Task: estimate the SevenNet-l3i5+D3(BJ) (machine-learned potential) result for Sb2S3 (P21/m).
Answer: V/N 24.2 Å³ per atom
In experiments on Sb2S3 (Pnma), the volume is 24.37 Å³/atom (diffraction).

Task: estimate the vdW-DF-cx result for LiBaBi (P63/mmc).
Answer: hole effective mass m_h* harmonically averaged over directions 0.116 m₀, G_H 23.52 GPa, polycrystalline Young's modulus (Hill) 55.57 GPa, elastic stiffness c11 68.79 GPa and elastic stiffness c12 11.82 GPa

Task: estimate the DFT (PBEsol) result for ordered FeIn0.25Al0.75 (Pmmm).
Answer: unit cell dimension a 2.924 Å, b-axis length 4.119 Å, cell parameter along the c axis 8.220 Å, D_calc 7.030 g/cm3, average nearest-neighbor distance 2.474 Å and average nearest-neighbor distance around In (CN = 8) 2.567 Å

Q: What does PBEsol+DMFT give for BaNiZnAs2 (I-4m2)?
A: The max. long-lived d moment (PM state) is 0.152 Bohr magnetons, the instantaneous d-shell moment (maximum over sites) is 1.007 Bohr magnetons and the ratio of the quasiparticle effective mass to the band mass is 1.350.

Task: estimate the r2SCAN meta-GGA result for ordered Hf1.5Zr6.5WP9 (C2) (widely separated impurity pair).
Answer: electronic density of states near the Fermi level (within about 0.4 eV) 0.522 states/eV per atom

Q: What does TM give for a neutral Ge vacancy (VGe) (site 4 of 6) in Sn3Ge7Si2 (C2) (36 atoms per supercell)?
A: The electronic density of states near the Fermi level (within about 0.4 eV) is 0.178 states/eV per atom.

Task: estimate the DD-RSH-CAM result for CsLiHgTe2 (I-4m2).
Answer: calculated largest gap near E_F 1.809 eV and calculated highest occupied to lowest unoccupied eigenvalue gap 1.809 eV

Q: What does DFT (PBEsol) give for HfWO5 (P1) (remark: doubtful: it relaxed to a cell whose proportions differ from the given one's by over 8%)?
A: The V/N is 13.7 Å³ per atom.

Task: estimate the HLE16 result for the (11-20) face of ordered Cs0.5Rb0.5ZnP (P-3m1) (8.1 Å thin film).
Answer: electron affinity 1.87 eV

Q: What does r2SCAN meta-GGA give for N substituting for O (next to 2 Sc and 1 Ta) in Sc2TaNbO8 (Immm) (4.17% N) (remark: doubtful: a reported test of magnetic order or of stability may not show what is said of it)?
A: The average distance from the impurity site to the 3 nearest atoms is 2.096 Å.

Task: estimate the HSE06 hybrid DFT result for Si substituting for C in Nb3Al2C (P4132) (1 in 4).
Answer: calculated highest occupied to lowest unoccupied eigenvalue gap 0.000 eV

Task: estimate the r2SCAN+rVV10 result for substitutional Ti on the Bi site (TiBi) in BaCuBiTe3 (P-1) (1 out of 6) (remark: doubtful: it includes the strain energy of another functional's geometry).
Answer: energy of substitution -1.39 eV